Computed values

Q: What does HSE06@PBE give for a 2D sheet of beta-InSe (thickness of 2 layers)?
A: The computed minimum direct energy gap is 1.689 eV.
As measured, InSe (P63/mmc) has a band gap of 1.34 eV (as the energy of the lowest free exciton, at 17 K, by optical absorption, on a single crystal).

Q: What does DFT-HSE06 give for a (100) slab of scandium oxide Sc2O3 [C2/m, No. 12] (d_slab = 22.5 Å)?
A: The computed minimum direct energy gap is 5.539 eV.
Measurements on bulk Sc2O3 (cubic, Ia-3) find a band gap of 6.0 eV.

Q: What does PBE+D3 give for ordered In0.8Al0.2P [Imm2, No. 44]?
A: The computed minimum direct energy gap is 0.959 eV.
Experiment gives In0.8Al0.2P (P63mc) a band gap of 1.8 eV (nanostructure, 300 K, broad cathodoluminescence peak assigned to the shell).

Task: estimate the rev-vdW-DF2 result for a 2D sheet of GeSb2Se4 [R3m, No. 160] (layer number N = 1) (remark: doubtful: the gap is so narrow that the bands may be crossed or inverted).
Answer: computed minimum direct energy gap 0.404 eV